GGA-PBEsol predicts that CrMn2 (space group Fmmm) has a mean density of states in a window of roughly ±0.2 eV centred on EF of 1.571 states/eV per atom, an average band velocity magnitude at EF of 2.701 10⁵ m/s, a spin polarization around the Fermi energy of 40.75 % and a highest spin magnetic moment among all atomic sites of 0.811 Bohr magnetons.
r²SCAN gives LaFeAl2O6 (space group Fm-3m) (remark: not the ground state; doubtful) a mean density of states in a window of roughly ±0.2 eV centred on EF of 0.140 states/eV per atom and a spin polarization around the Fermi energy of -96.40 %.
GGA-PBEsol predicts that CoRuAl2 (space group P4/mmm) (uniaxial strain ε = +1.5% along [001]) has a mean density of states in a window of roughly ±0.2 eV centred on EF of 0.548 states/eV per atom, an average band velocity magnitude at EF of 3.970 10⁵ m/s, a ΔE vs. the undeformed cell of 2.178 meV per atom and a longitudinal stress in uniaxial tension (+) or compression (−) of 3.617 GPa.
MS2 predicts that CoNbO4 (space group Cmmm) (under 5 GPa) has a mean density of states in a window of roughly ±0.2 eV centred on EF of 0.092 states/eV per atom.
revTPSS predicts that Pt2GeSi (space group Pmc21) has a mean density of states in a window of roughly ±0.2 eV centred on EF of 0.226 states/eV per atom.
r²SCAN predicts that L10 iron platinum (space group P4/mmm) (under 1.5 GPa) has a mean density of states in a window of roughly ±0.2 eV centred on EF of 0.608 states/eV per atom, an average band velocity magnitude at EF of 5.407 10⁵ m/s, a spin polarization around the Fermi energy of -54.61 % and a highest spin magnetic moment among all atomic sites of 3.273 Bohr magnetons. Experiment gives FePt (P4/mmm) an ordered moment of 2.8 μB (for Fe, by neutron diffraction, on a bulk sample).
r²SCAN gives AgSi2 (space group I4/mcm) (at the lattice parameters of CuSi2) a mean density of states in a window of roughly ±0.2 eV centred on EF of 0.411 states/eV per atom.
revPBE gives MnAuNiIn (space group F-43m) a mean density of states in a window of roughly ±0.2 eV centred on EF of 0.557 states/eV per atom, an average band velocity magnitude at EF of 5.930 10⁵ m/s, a spin polarization around the Fermi energy of -29.18 % and a highest spin magnetic moment among all atomic sites of 3.738 Bohr magnetons.